Calculated properties

At the PBEsol level, MgZnSe2 (P3m1, #156) ((0001) plane strained biaxially by -1.6%) shows a volume of 23.7 Å³/atom.

According to PET-MAD-S 1.6 (machine-learned potential), Cu (Fm-3m, #225) (2.5 GPa) has a volume of 11.3 Å³/atom. Measurements on Cu (Fm-3m) at ambient pressure find a volume of 11.81 Å³/atom (diffraction).

At the bond-order (force field) level, Cd3Se2Te (Cmc2_1, #36) shows a volume of 29.6 Å³/atom.

According to MACE-MPA-0 (machine-learned potential), HgZn3S4 (P3m1, #156) ((10-10) plane strained biaxially by +2%) has a volume of 22.3 Å³/atom.

At the PBEsol level, KScSn2O6 (Amm2, #38) shows a volume of 13.3 Å³/atom.

At the PBEsol level, Ce2NiSi3 (P-6m2, #187) (-1.5% [11-20] uniaxial strain) shows a volume of 18.4 Å³/atom.

At the PET-MAD-S 1.6 (machine-learned potential) level, GaSb (Immm, #71) shows a volume of 23.3 Å³/atom.

According to rev-vdW-DF2, Ge3Si (P3m1) has a volume of 23.1 Å³/atom.

At the PBEsol level, MoNbAl6 (C2/m, #12) (8 GPa) shows a volume of 14.5 Å³/atom.

At the PBE level, 3C-SiC ((110) plane strained biaxially by +0.75%) shows a volume of 10.6 Å³/atom. Measurements on unstrained SiC (F-43m) find a volume of 10.35 Å³/atom (diffraction).

According to PBE, Ba4PtO6 (R-3c, #167) has a volume of 18.0 Å³/atom. Experiment gives it a volume of 17.26 Å³/atom (diffraction).

At the PBEsol level, layered perovskite K2MnF4 shows a volume of 16.2 Å³/atom.

At the PBEsol level, InCuSn2 (Pmma, #51) shows a volume of 23.3 Å³/atom.

According to MEAM (force field), MnCoNi2 (Pmmm, #47) (-1% [001] uniaxial strain) has a volume of 11.3 Å³/atom.

At the PBEsol level, CuIn3As2Se2 (P-4m2, #115) (+1.5% [110] uniaxial strain) shows a volume of 26.2 Å³/atom.

According to PET-OMAD-S (machine-learned potential), ZrTiO4 (Cm, #8) has a volume of 13.3 Å³/atom.

At the PBE+D3(BJ) level, CuPt-ordered In2PAs (R3m) shows a volume of 27.3 Å³/atom.

At the PBEsol level, In3GaS4 (I422, #97) shows a volume of 23.0 Å³/atom.

At the PBE level, IrPt2PdSi4 (Pm, #6) (+1.5% [001] uniaxial strain) shows a volume of 15.1 Å³/atom.

At the MACE-MPA-0 (machine-learned potential) level, Na5NiSO2 (P4/mmm, #123) ((100) plane strained biaxially by +1%) shows a volume of 20.1 Å³/atom. Experiment gives unstrained Na5NiSO2 (P4/mmm) a volume of 18.99 Å³/atom (diffraction).

At the MACE-MPA-0 (machine-learned potential) level, Pb3Sn2S2Se3 (R3m) (-3% biaxial strain in the (001) plane) shows a volume of 27.4 Å³/atom.

At the r2SCAN level, bcc Cr shows a volume of 11.2 Å³/atom. Measurements on it find a volume of 11.99 Å³/atom (diffraction).

According to PBE+D3(BJ), W4Se7Te (P3m1, #156) ((0001) plane strained biaxially by +3%) has a volume of 21.4 Å³/atom.

According to PBEsol, Pb2HfTiO6 (I4mm, #107) (2.5 GPa) has a volume of 12.9 Å³/atom.